DFT results

1. orthorhombic Ba₄B₁₁O₂₀F in Cmc2₁: B3LYP volume 12.6 Å3/atom [expt.: volume = 12.04 Å³/atom (296 K, diffraction)]
2. orthorhombic Cd₃Cs₂Te₄ in Ibam: r²SCAN+rVV10 crystal cohesive energy 2.60 eV per atom
3. ScOs2 in P63/mmc: HSE06 heat of formation -0.39 eV per atom
4. CdCl2-type NiCl2 in R-3m: HSE06+D3 (remark: D3 may have made this false) electronic contribution to the dielectric constant 3.62
5. vacancy-ordered double perovskite cesium tellurium bromide: SCAN heat of formation -1.25 eV per atom
6. orthorhombic VMg₂BiO₆ in Pnma: r²SCAN0 static k value 11.3
7. alpha-CsCl in Pm-3m: B3LYP heat of formation -2.11 eV per atom [expt.: formation enthalpy = -443.1 kJ/mol, or -2.296 eV/atom (298.15 K, evaluated thermochemical data)]
8. tetragonal BaCuSF (barium copper sulfur fluoride) in P4/nmm, on the r2SCAN structure: PBE0 calculated E_gap 3.47 eV [expt.: band gap = 3.2 eV (298 K, bulk sample, undoped)]
9. Co2TiGa in Fm-3m: rev-vdW-DF2 heat of formation -0.53 eV per atom [expt.: formation enthalpy = -217 kJ/mol (give or take 0.027, at 298 K, by direct synthesis calorimetry)]
10. green phase Er211: r²SCAN+D4 (remark: 4f levels left out) calculated E_gap 1.59 eV
11. cubic Pt₃Ho in Pm3̄m: HSE06+D3 a 4.004 angstrom [expt.: a = 4.064 Å (X-ray powder diffraction)]
12. B20 iron germanide: r²SCAN+rVV10 a 4.663 angstrom [expt.: a = 4.7 Å (cubic B20)]